Computed values

Within DFT-PBEsol, CsNbBr$_6$ (space group R-3m, no. 166) is found to have an elastic constant C11 of 17.87 GPa, an elastic constant C12 of 7.60 GPa, an elastic constant C13 of 2.35 GPa, an elastic constant C33 of 21.58 GPa and an elastic constant C44 of -2.00 GPa.
Within DFT-PBEsol, AuInO2 (space group R-3m) is found to have a density of states within about 0.2 eV of the Fermi level of 0.172 states/eV per atom, a mean Fermi velocity of 1.918 10⁵ m/s, a shear modulus (Hill average) of 34.38 GPa, a Young's modulus (Hill average) of 95.09 GPa, an elastic constant C11 of 172.3 GPa and an elastic constant C12 of 81.15 GPa.
Within DFT-PBEsol, ScPS$_2$ (space group C2/c, no. 15) is found to have a volume of 19.0 Å³/atom.
SrPbP (space group P4/nmm, no. 129) (under 3 GPa pressure) was studied in DFT-PBEsol (remark: without LO-TO splitting), where its top optical phonon equals 334 cm-1.
Within DFT-HSE06, TiV$_3$ (space group P4/mmm, no. 123) (remark: doubtful: it includes the strain energy of another functional's geometry) is found to have an energy of formation of 0.13 eV/atom.
Within r²SCAN+D3(BJ)-ATM, TiSi$_3$C$_4$ (space group Pmm2, no. 25) ((001) in-plane biaxial strain of +1%, no out-of-plane cell relaxation) (remark: without LO-TO splitting) is found to have a top optical phonon of 836 cm-1.
TaPt$_2$S$_3$Te$_3$ (space group Cm, no. 8) was studied in HSE06+D3(BJ), where its density of states within about 0.4 eV of the Fermi level equals 0.298 states/eV per atom.
Sc2In2GaN5 (space group C2/m) was studied in DFT-r2SCAN, where its lowest optical phonon at the zone centre (negative if imaginary) equals 112.2 cm⁻¹.
Within AK13, Rb$_2$CaF$_4$ (space group I4/mmm, no. 139) is found to have a mean electronic relative permittivity of 1.896, a long-wavelength refractive index (mean over directions) of 1.377 and a birefringence (extraordinary less ordinary index) of 0.011.
Ti$_2$PtCuAl$_4$ (space group Amm2, no. 38) was studied in optB86b-vdW (remark: doubtful: it includes the strain energy of another functional's geometry), where its energy of formation equals -0.51 eV/atom.
ScInS$_2$ (space group R3m, no. 160) was studied in DFT (LDA), where its volume equals 20.7 Å³/atom.
Ba$_3$LaO$_4$ (space group C2/m, no. 12) ((001) biaxial strain, ε = -1.5%) was studied in DFT-r2SCAN (remark: without LO-TO splitting), where its top optical phonon equals 372 cm-1.
Within DFT-PBEsol, TiPtNi$_2$ (space group Cmcm, no. 63) is found to have an elastic Debye temperature of 413.3 K.
CsNaLiSb (space group R3m, no. 160) was studied in PET-OMAD-S+D3(BJ) (machine-learned potential), where its bulk modulus equals 15 GPa.
Sr4ZnCdBi4 (space group Cm) (+1.2% biaxial strain in the (001) plane) was studied in DFT-r2SCAN (remark: without LO-TO splitting), where its top optical phonon equals 149 cm-1.
CH$_4$ (space group C2/c, no. 15) (under 8 GPa pressure) was studied in OFR2, where its calculated smallest direct gap equals 8.427 eV.
Rb$_2$TaMnF$_6$ (space group Fm-3m, no. 225) was studied in SCAN, where its volume equals 15.6 Å³/atom.
Within DFT-HSE06, Mg$_2$Cd$_3$SeTe$_4$ (space group R3m, no. 160) ((10-10) biaxial strain, ε = +1.6%) is found to have a calculated smallest direct gap of 1.354 eV, an energy relative to the unstrained cell of 3.278 meV/atom and a mean in-plane stress, positive in tension of 0.981 GPa.
ZrTiW$_2$Si$_2$ (space group P4mm, no. 99) was studied in DFT-HSE06, where its density of states within about 0.2 eV of the Fermi level equals 0.560 states/eV per atom.
Within DFT-r2SCAN, layered LiNbO$_2$ ((11-20) biaxial strain, ε = +1.6%) is found to have a lattice constant a of 2.934 Å, a lattice constant c of 10.58 Å, a density of 5.612 g/cm³, a mean distance to the nearest neighbour of 2.128 Å, a shortest distance from Nb to its first shell of neighbours of 2.138 Å and a longest distance from Nb to its first shell of neighbours of 2.158 Å. As measured, unstrained LiNbO2 (P63/mmc) has a = 2.9, c = 10.46 Å (experimental value quoted from earlier work).
Within r²SCAN+rVV10, SnSiGe$_2$ (space group C2/m, no. 12) is found to have a calculated smallest direct gap of 0.297 eV.
cubic ZnS ((111) biaxial strain, ε = -0.5%) was studied in DFT-PBEsol, where its calculated band gap equals 2.10 eV. Experiment gives unstrained ZnS (zincblende, F-43m) a band gap of 3.8 eV (direct).
Within HISS, FeIr7 (space group Fm-3m) (at 15 GPa) (remark: not the ground state) is found to have a net moment of 0.64 μB/atom.
Within PET-MAD-S 1.6 (machine-learned potential), Zr$_3$TiSi$_4$ (space group Cm, no. 8) is found to have a transverse speed of sound in a polycrystal of 4.077 km/s and an elastic Debye temperature of 522.5 K.